hybrid DFT (HSE06) predicts that SnGeSi4C4 (Cm) has a calculated energy band gap of 0.0 eV.
PBE0 predicts that scandium oxide (Sc2O3) (Pbcn, No. 60) (keeping the In2O3 lattice) has a calculated energy band gap of 6.0 eV. Experimentally, unstrained Sc2O3 (Ia-3) has a band gap of 6.3 eV.
revTPSS predicts that C18H8Se4 (P21/c, No. 14) has a calculated energy band gap of 1.9 eV.
MS0 predicts that TaPCl (Cm) (+1% biaxial strain in the (001) plane) has a calculated energy band gap of 0.0 eV.
TM predicts that zirconium manganese gallium carbide (ZrMnGaC) (P-6m2, No. 187) has a calculated energy band gap of 0.0 eV.
hybrid DFT (HSE06) gives Fe7Ni3 intermetallic (C2/m, No. 12) (ε_[001] = +1%, uniaxial) a calculated energy band gap of 0.0 eV.
hybrid DFT (HSE06) gives Ni3Ag2Al (C2/m) a calculated energy band gap of 0.0 eV.
HSEsol predicts that Cu2In2Te3S (C2, No. 5) has a calculated energy band gap of 0.9 eV.
hybrid DFT (HSE06) gives UPdBi2 (P4/nmm) a calculated energy band gap of 0.0 eV.
hybrid DFT (HSE06) gives hafnium ruthenium palladium phosphide (Hf2RuPdP2) (P-4m2, No. 115) a calculated energy band gap of 1.2 eV.
hybrid DFT (HSE06) predicts that Pd3Ga7 intermetallic (Im-3m, No. 229) has a calculated energy band gap of 0.0 eV.
PBEsol+DMFT predicts that Ca2CuFeO3Se (P4/nmm, No. 129) has a calculated energy band gap of 1.6 eV.